Relaxed structures from a DFT study of Se on S's site in CdS (P63mc)

They can include metastable forms and reference structures, such as a clean host or a free molecule. Learned potentials proposed many of the starting structures, and made any amorphous part.

A periodic cell (Cd24S23Se), relaxed in r2SCAN+rVV10:
48
Lattice="8.2872 0 -6.7361 -4.1436 7.1769 -6.7361 4.1436 7.1769 6.7361" pbc="T T T"
Cd 4.154 4.793 -10.104
Cd 2.011 8.341 -10.089
S 4.141 4.781 -7.569
S 2.046 8.356 -7.558
S 6.215 8.358 -7.548
Cd 4.124 9.552 -6.763
Cd 2.063 5.962 -6.741
Cd 6.214 5.964 -6.728
Cd 8.283 9.564 -6.737
Cd 6.216 13.154 -6.729
S 4.129 2.399 -4.217
Se 8.297 2.397 -4.207
S -2.057 5.963 -4.217
S 2.092 5.983 -4.206
S 6.215 6 -4.195
S 0.027 9.57 -4.198
S 4.15 9.567 -4.222
S 8.29 9.581 -4.203
S 6.212 13.139 -4.196
Cd 0.022 4.788 -3.394
Cd 4.157 4.783 -3.369
Cd 2.097 8.372 -3.373
Cd 6.218 8.39 -3.375
Cd 4.138 11.948 -3.379
Cd 8.302 4.864 -3.334
Cd -1.999 8.329 -3.341
S 2.074 1.181 -0.859
S -0.005 4.795 -0.861
S 10.339 8.357 -0.856
S 4.134 4.775 -0.833
S 8.281 4.787 -0.809
S 2.064 8.367 -0.837
S 6.205 8.367 -0.838
S -0.011 11.954 -0.835
S 4.135 11.952 -0.842
Cd -0.008 2.389 -0.094
Cd 4.125 2.385 0.003
Cd 2.065 5.973 -0.009
Cd 6.202 5.977 -0.004
Cd 4.134 9.562 -0.011
Cd 8.28 9.562 -0.016
Cd 2.063 13.15 -0.016
S 2.092 6 2.525
S 6.215 5.975 2.53
S 4.151 9.574 2.524
Cd 2.077 8.388 3.348
Cd 6.217 8.367 3.344
Cd 4.146 4.782 3.365

A periodic cell (Cd24S23Se, charge +2), relaxed in r2SCAN+rVV10:
48
Lattice="8.2872 0 -6.7361 -4.1436 7.1769 -6.7361 4.1436 7.1769 6.7361" pbc="T T T"
Cd 4.103 4.835 -10.098
Cd 1.686 8.179 -9.95
S 4.127 4.764 -7.588
S 2.139 8.361 -7.557
S 6.236 8.387 -7.573
Cd 2.067 5.949 -6.752
Cd 6.178 5.988 -6.799
Cd 6.256 13.138 -6.765
Cd 0.057 9.539 -6.709
Cd 4.194 9.558 -6.722
Se 8.901 3.028 -4.31
S -2.166 6.044 -4.271
S 6.047 6.129 -4.271
S 4.135 2.437 -4.238
S 2.094 5.968 -4.234
S 0.248 9.439 -4.205
S 4.143 9.618 -4.2
S 8.266 9.6 -4.207
S 6.181 13.156 -4.237
Cd -0.044 4.876 -3.56
Cd 2.06 1.252 -3.365
Cd 4.064 11.984 -3.388
Cd 4.11 4.79 -3.334
Cd -1.801 8.328 -3.327
Cd 6.185 8.48 -3.326
Cd 0.038 11.767 -3.34
Cd 2.249 8.27 -3.245
Cd 10.373 8.911 -3.166
Cd 7.834 5.166 -2.967
S -0.11 4.816 -1.027
S 2.139 1.2 -0.853
S 4.127 11.97 -0.856
S 4.162 4.741 -0.819
S 6.223 8.36 -0.817
S 10.413 8.384 -0.752
S -0.014 11.916 -0.839
S 2.094 8.262 -0.717
S 8.226 4.835 -0.605
Cd 0.094 2.474 -0.184
Cd 1.997 5.82 -0.134
Cd 4.143 9.578 -0.069
Cd 2.045 13.157 -0.069
Cd 0.036 9.528 -0.007
Cd 8.277 9.569 -0.027
Cd 6.102 6.032 0.131
S 1.781 4.999 2.379
S 4.167 9.603 2.475
S 6.094 6.024 2.63

A periodic cell (Cd48S47Se), relaxed in r2SCAN+rVV10:
96
Lattice="0 0 13.4722 12.4308 7.1769 0 0 14.3539 0" pbc="T T T"
Se 0.009 2.398 2.528
S 2.094 6.009 2.529
S 6.22 5.984 2.532
S 0.007 9.578 2.533
S 4.15 9.573 2.526
S 8.264 9.577 2.526
S 2.092 13.135 2.527
S 6.226 13.161 2.533
S 10.353 13.188 2.532
S 4.177 16.751 2.532
S 8.293 16.751 2.529
S 10.352 20.314 2.531
Cd 4.15 4.789 3.364
Cd 0.01 4.875 3.396
Cd 10.293 8.339 3.386
Cd 2.081 8.394 3.366
Cd 6.208 8.373 3.364
Cd 0.008 11.969 3.363
Cd 4.164 11.955 3.365
Cd 8.298 11.967 3.363
Cd 2.151 15.508 3.392
Cd 6.237 15.548 3.368
Cd 10.363 15.573 3.369
Cd 8.28 19.132 3.368
S 4.141 4.784 5.9
S 8.279 4.78 5.904
S 2.069 8.375 5.902
S 6.208 8.37 5.9
S 10.338 8.364 5.921
S -0.001 11.96 5.9
S 4.146 11.96 5.901
S 8.285 11.963 5.9
S 12.429 11.975 5.927
S 2.081 15.54 5.923
S 6.215 15.548 5.904
S 10.357 15.557 5.905
Cd 4.149 2.396 6.738
Cd 2.079 5.987 6.74
Cd 6.211 5.98 6.735
Cd 0 9.57 6.736
Cd 4.141 9.569 6.732
Cd 8.271 9.575 6.738
Cd 12.422 9.563 6.711
Cd 2.073 13.144 6.739
Cd 6.214 13.157 6.735
Cd 10.348 13.167 6.737
Cd 8.283 16.745 6.739
Cd 10.354 20.32 6.735
S 4.15 2.396 9.272
S 2.08 5.985 9.274
S 6.215 5.98 9.271
S -0.001 9.568 9.272
S 4.143 9.569 9.268
S 8.277 9.576 9.272
S 12.426 9.568 9.257
S 2.071 13.146 9.273
S 6.215 13.159 9.271
S 10.35 13.164 9.271
S 8.286 16.746 9.275
S 10.358 20.324 9.269
Cd 4.146 4.784 10.106
Cd 8.284 4.783 10.104
Cd 2.071 8.376 10.102
Cd 6.212 8.371 10.101
Cd 10.351 8.368 10.077
Cd 4.146 11.959 10.101
Cd 8.284 11.965 10.106
Cd 12.429 11.967 10.073
Cd 2.073 15.547 10.074
Cd 6.215 15.549 10.104
Cd 10.358 15.553 10.106
Cd 12.428 19.134 10.106
S 4.14 4.781 12.642
S 8.283 4.784 12.64
S 2.069 8.376 12.637
S 6.211 8.37 12.637
S 10.341 8.363 12.611
S 4.147 11.962 12.637
S 8.29 11.965 12.643
S 12.429 11.981 12.608
S 2.084 15.543 12.608
S 6.213 15.55 12.64
S 10.357 15.554 12.641
S 12.428 19.14 12.643
Cd 12.427 9.571 13.371
Cd 2.069 5.982 13.463
Cd 6.211 5.979 13.468
Cd 10.355 5.981 13.468
Cd -0.001 9.571 13.469
Cd 4.142 9.57 13.464
Cd 8.283 9.569 13.46
Cd 2.073 13.159 13.46
Cd 6.216 13.159 13.468
Cd 10.362 13.162 13.469
Cd 4.139 16.742 13.468
Cd 8.284 16.746 13.467

A periodic cell (Cd24S23Se), relaxed in HSE06:
48
Lattice="8.2872 0 -6.7361 -4.1436 7.1769 -6.7361 4.1436 7.1769 6.7361" pbc="T T T"
Cd 4.154 4.793 -10.104
Cd 2.011 8.341 -10.089
S 4.141 4.781 -7.569
S 2.046 8.356 -7.558
S 6.215 8.358 -7.548
Cd 4.124 9.552 -6.763
Cd 2.063 5.962 -6.741
Cd 6.214 5.964 -6.728
Cd 8.283 9.564 -6.737
Cd 6.216 13.154 -6.729
S 4.129 2.399 -4.217
Se 8.297 2.397 -4.207
S -2.057 5.963 -4.217
S 2.092 5.983 -4.206
S 6.215 6 -4.195
S 0.027 9.57 -4.198
S 4.15 9.567 -4.222
S 8.29 9.581 -4.203
S 6.212 13.139 -4.196
Cd 0.022 4.788 -3.394
Cd 4.157 4.783 -3.369
Cd 2.097 8.372 -3.373
Cd 6.218 8.39 -3.375
Cd 4.138 11.948 -3.379
Cd 8.302 4.864 -3.334
Cd -1.999 8.329 -3.341
S 2.074 1.181 -0.859
S -0.005 4.795 -0.861
S 10.339 8.357 -0.856
S 4.134 4.775 -0.833
S 8.281 4.787 -0.809
S 2.064 8.367 -0.837
S 6.205 8.367 -0.838
S -0.011 11.954 -0.835
S 4.135 11.952 -0.842
Cd -0.008 2.389 -0.094
Cd 4.125 2.385 0.003
Cd 2.065 5.973 -0.009
Cd 6.202 5.977 -0.004
Cd 4.134 9.562 -0.011
Cd 8.28 9.562 -0.016
Cd 2.063 13.15 -0.016
S 2.092 6 2.525
S 6.215 5.975 2.53
S 4.151 9.574 2.524
Cd 2.077 8.388 3.348
Cd 6.217 8.367 3.344
Cd 4.146 4.782 3.365

A periodic cell (Cd24S23Se, charge +2), relaxed in HSE06:
48
Lattice="8.2872 0 -6.7361 -4.1436 7.1769 -6.7361 4.1436 7.1769 6.7361" pbc="T T T"
Cd 4.11 4.837 -10.101
Cd 1.678 8.172 -9.948
S 4.133 4.765 -7.592
S 2.136 8.359 -7.563
S 6.237 8.384 -7.573
Cd 2.073 5.949 -6.752
Cd 6.182 5.985 -6.795
Cd 6.257 13.142 -6.76
Cd 0.06 9.54 -6.712
Cd 4.192 9.558 -6.723
Se 8.932 3.037 -4.336
S -2.153 6.042 -4.272
S 6.051 6.12 -4.258
S 4.132 2.429 -4.23
S 2.084 5.969 -4.232
S 0.216 9.451 -4.209
S 4.141 9.617 -4.196
S 8.273 9.601 -4.202
S 6.182 13.156 -4.229
Cd -0.044 4.87 -3.545
Cd 2.056 1.251 -3.358
Cd 4.063 11.986 -3.385
Cd 4.098 4.787 -3.335
Cd -1.808 8.325 -3.327
Cd 2.227 8.279 -3.26
Cd 6.185 8.482 -3.33
Cd 0.04 11.767 -3.333
Cd 10.377 8.912 -3.17
Cd 7.84 5.153 -2.976
S -0.104 4.812 -1.013
S 4.129 11.97 -0.85
S 2.136 1.208 -0.848
S 4.156 4.742 -0.818
S 6.225 8.363 -0.818
S 10.414 8.389 -0.763
S -0.013 11.915 -0.834
S 2.099 8.26 -0.73
S 8.223 4.841 -0.617
Cd 0.093 2.474 -0.192
Cd 1.996 5.822 -0.138
Cd 4.145 9.578 -0.061
Cd 2.046 13.163 -0.071
Cd 0.039 9.525 -0.006
Cd 8.28 9.572 -0.023
Cd 6.096 6.035 0.134
S 1.788 4.99 2.372
S 4.166 9.605 2.484
S 6.093 6.023 2.631

A periodic cell (Cd24S23Se, charge +2), relaxed in DD-RSH-CAM:
48
Lattice="8.2872 0 -6.7361 -4.1436 7.1769 -6.7361 4.1436 7.1769 6.7361" pbc="T T T"
Cd 4.107 4.836 -10.103
Cd 1.693 8.181 -9.954
S 4.133 4.763 -7.593
S 2.138 8.36 -7.564
S 6.238 8.384 -7.572
Cd 2.075 5.951 -6.752
Cd 6.182 5.985 -6.795
Cd 6.256 13.141 -6.758
Cd 0.062 9.539 -6.71
Cd 4.192 9.558 -6.722
Se 8.936 3.045 -4.335
S -2.157 6.042 -4.274
S 6.048 6.122 -4.258
S 4.134 2.429 -4.231
S 2.084 5.97 -4.232
S 0.218 9.449 -4.207
S 4.139 9.618 -4.196
S 8.273 9.599 -4.201
S 6.18 13.157 -4.229
Cd -0.045 4.871 -3.55
Cd 2.056 1.254 -3.359
Cd 4.063 11.987 -3.387
Cd 4.097 4.787 -3.336
Cd -1.809 8.325 -3.326
Cd 2.228 8.279 -3.258
Cd 6.184 8.484 -3.332
Cd 0.037 11.765 -3.332
Cd 10.377 8.898 -3.173
Cd 7.839 5.154 -2.973
S -0.106 4.81 -1.018
S 4.13 11.971 -0.851
S 2.138 1.209 -0.848
S 4.157 4.742 -0.817
S 6.226 8.36 -0.819
S 10.414 8.386 -0.762
S -0.014 11.915 -0.834
S 2.1 8.259 -0.726
S 8.221 4.842 -0.611
Cd 0.093 2.473 -0.191
Cd 1.994 5.819 -0.14
Cd 4.147 9.578 -0.062
Cd 2.046 13.163 -0.073
Cd 0.04 9.525 -0.005
Cd 8.28 9.571 -0.023
Cd 6.096 6.035 0.139
S 1.782 4.987 2.372
S 4.164 9.605 2.483
S 6.09 6.025 2.636

A periodic cell (Cd24S23Se), relaxed in DD-RSH-CAM:
48
Lattice="8.2872 0 -6.7361 -4.1436 7.1769 -6.7361 4.1436 7.1769 6.7361" pbc="T T T"
Cd 4.154 4.793 -10.104
Cd 2.011 8.341 -10.089
S 4.141 4.781 -7.569
S 2.046 8.356 -7.558
S 6.215 8.358 -7.548
Cd 4.124 9.552 -6.763
Cd 2.063 5.962 -6.741
Cd 6.214 5.964 -6.728
Cd 8.283 9.564 -6.737
Cd 6.216 13.154 -6.729
S 4.129 2.399 -4.217
Se 8.297 2.397 -4.207
S -2.057 5.963 -4.217
S 2.092 5.983 -4.206
S 6.215 6 -4.195
S 0.027 9.57 -4.198
S 4.15 9.567 -4.222
S 8.29 9.581 -4.203
S 6.212 13.139 -4.196
Cd 0.022 4.788 -3.394
Cd 4.157 4.783 -3.369
Cd 2.097 8.372 -3.373
Cd 6.218 8.39 -3.375
Cd 4.138 11.948 -3.379
Cd 8.302 4.864 -3.334
Cd -1.999 8.329 -3.341
S 2.074 1.181 -0.859
S -0.005 4.795 -0.861
S 10.339 8.357 -0.856
S 4.134 4.775 -0.833
S 8.281 4.787 -0.809
S 2.064 8.367 -0.837
S 6.205 8.367 -0.838
S -0.011 11.954 -0.835
S 4.135 11.952 -0.842
Cd -0.008 2.389 -0.094
Cd 4.125 2.385 0.003
Cd 2.065 5.973 -0.009
Cd 6.202 5.977 -0.004
Cd 4.134 9.562 -0.011
Cd 8.28 9.562 -0.016
Cd 2.063 13.15 -0.016
S 2.092 6 2.525
S 6.215 5.975 2.53
S 4.151 9.574 2.524
Cd 2.077 8.388 3.348
Cd 6.217 8.367 3.344
Cd 4.146 4.782 3.365
